- CrP2Se6 in R3: sX-LDA calculated bandgap energy 0.00 eV
- C16H28CuN2O2 in C2/c: rVV10 (remark: doubtful: the cell isn't fully relaxed) calculated bandgap energy 0.72 eV
- Ru-Cu-Al compound RuCu3Al3 in No. 160, uniaxial [11-20] strain of -1%: HSE06 calculated bandgap energy 0.00 eV
- C34H44 in No. 2, at a pressure of 1 GPa: HSE06+D3 calculated bandgap energy 2.15 eV
- Ag1 Cu1 O3 Sb1 in No. 7, using the CuAgBiO3 cell parameters: HSE12s+SOC calculated bandgap energy 2.26 eV
- Ta-Ru compound Ta5Ru in No. 12, (001) biaxial strain, ε = -0.5%: r²SCAN calculated bandgap energy 0.00 eV
- NaHSe in P21/m: HSE06 calculated bandgap energy 3.51 eV
- Ni-Pd compound Ni5Pd in No. 123, FM ordering: WC calculated bandgap energy 0.00 eV
- Os3Ge in Pm-3m: HSE06 calculated bandgap energy 0.00 eV
- Hg5 Se4 Te1 in No. 156, uniaxially strained by -1.5% along [0001], zero transverse strain: GGA-PBEsol calculated bandgap energy 0.00 eV
- AlSnTe3 (aluminum tin telluride) in No. 162: B3PW91 calculated bandgap energy 1.40 eV
- MgAgAlSe3 in Cm, -3% uniaxial strain along [010], other dimensions held: HSE06 calculated bandgap energy 1.89 eV
- Ge4 Si1 in No. 166, (11-20) biaxial strain, ε = +1%: HSE06 calculated bandgap energy 0.89 eV [lab value: unstrained Ge0.8Si0.2 (diamond, random alloy, Fd-3m): band gap 0.85 eV (300 K)]
- YCuW2O8 in P-1: HSE06 calculated bandgap energy 2.49 eV
- Nb8Mo in I4/mmm: HSE12s calculated bandgap energy 0.00 eV
- Pb2RuTaO6 (lead ruthenium tantalum oxide) in No. 123, at a pressure of 10 GPa: HSEsol calculated bandgap energy 0.00 eV